Computed values

Task: estimate the HSE12s result for Si_O in cubic SnO₂ in Pa3̄ (dopant: Si, 3.12%).
Answer: calculated largest gap near E_F 1.877 eV and calculated occupied-unoccupied gap 1.147 eV
Experiment gives undoped SnO2 (P42/mnm) a band gap of 3.5 eV (approximate).

Task: estimate the DFT-r2SCAN result for Al_Si in a sheet of InSiTe₃ (1 out of 6).
Answer: calculated largest gap near E_F 1.157 eV and calculated occupied-unoccupied gap 0.000 eV

Q: What does DFT-HSE06 give for Zn_Sn× in copper zinc tin oxide Cu₂ZnSnO₄ in C2/m (supercell of 32 atoms)?
A: The calculated largest gap near E_F is 0.943 eV, the calculated occupied-unoccupied gap is 0.000 eV, the net magnetic moment of the simulation cell (spin only) is 2 μB and the largest local magnetic moment (spin contribution) is 0.323 μB.

Task: estimate the DFT-HSE06 result for Si substituting for B in Ga2AlBN4 in P-42m (1 in 4).
Answer: calculated largest gap near E_F 4.082 eV and calculated occupied-unoccupied gap 0.000 eV

Task: estimate the DFT-HSE06 result for ordered Mg₀.₁₂₅Cd₀.₈₇₅Te in Fmm2.
Answer: calculated largest gap near E_F 1.715 eV and calculated occupied-unoccupied gap 1.715 eV

Task: estimate the rVV10 result for Bi₃SbSTe₅ in Cm.
Answer: calculated largest gap near E_F 0.301 eV and calculated occupied-unoccupied gap 0.301 eV

Task: estimate the DFT-HSE06 result for Hg substituting for Zn in ZnTe in P6422 (8.33% Hg).
Answer: calculated largest gap near E_F 1.043 eV and calculated occupied-unoccupied gap 1.043 eV
Experimentally, undoped ZnTe (F-43m) has a band gap of 2.39 eV (2 K).

Task: estimate the HISS result for ordered AlAs₀.₂Sb₀.₈ in Imm2.
Answer: calculated largest gap near E_F 1.844 eV and calculated occupied-unoccupied gap 1.844 eV